First-principles data

| formula | symmetry | system | method | remark | result |
|---|---|---|---|---|---|
| TlTmTe$_{2}$ | R-3m | - | the Hubbard-I limit (on PBEsol, with multiplets scaled to measurement) | - | valence of the f ion in the Hubbard-I limit 3; Hubbard-I charge-transfer energy Δ$_{CT}$ (filled bands → f shell) 2.0 eV |
| CaHfIr$_{2}$ | P4/mmm | - | DFT-r2SCAN | - | surface energy for the energetically favored orientation and termination 0.56 J/m2; Φ (lowest-energy face, lowest-energy termination) 3.38 eV |
| beta-arsenic telluride(0001) surface | R-3m | against: water | band alignment (HSE06, as a correction to r2SCAN+rVV10) | - | height of the HSE06 conduction band edge above the water reduction level at pH 7 -0.13 eV; VBM offset below the O₂/H₂O redox level at pH 7 (HSE06) -0.81 eV; limiting overpotential available for splitting neutral water on the most stable crystal face at the HSE06 level -0.81 eV |
| BaTm$_{2}$Te$_{4}$ | Pnma | - | r2SCAN+rVV10 | - | calculated density 6.79 g/cm^3; formation energy with respect to competing phases -42 meV per atom |
| Ag$_{2}$ZnSnSe$_{3}$S | Cm | - | r2SCAN+rVV10 | - | modulus of rigidity 15 GPa; Young's modulus 41 GPa |
| Zn3Se2S | Cc | neutral Se vacancy, Se-rich | DFT-r2SCAN | - | ΔE$_{f}$ 3.85 eV |
| PrGaO3 | Pnma | - | DFT-HSE06 | 4f levels left out | calculated direct band gap 5.64 eV; calculated energy gap including spin-orbit interaction 5.60 eV |
| orthorhombic lanthanum dititanate | Cmc2$_{1}$ | - | DFT-r2SCAN | - | high-frequency dielectric constant ε$_{∞}$ (r2SCAN) 5.15 |
| Cu$_{4}$TiTe$_{4}$ | I-42m | - | r2SCAN+rVV10 | - | cell volume per atom 23.3 Å3/atom |
| Fe$_{4}$Ti$_{2}$O$_{9}$ | P1 | - | r2SCAN+U | - | overpotential for the oxygen evolution reaction (OER) 1.30 V; reaction free energy of the OH* → O* step 2.53 eV; ΔG(*OH) 0.23 eV |
| CsBiNb2O7 | Pmc21 | - | DFT-r2SCAN | - | calculated band gap E$_{g}$ 3.05 eV |
| LaAuGe | P63mc | - | r2SCAN+rVV10 | - | K$_{0}$ 90 GPa |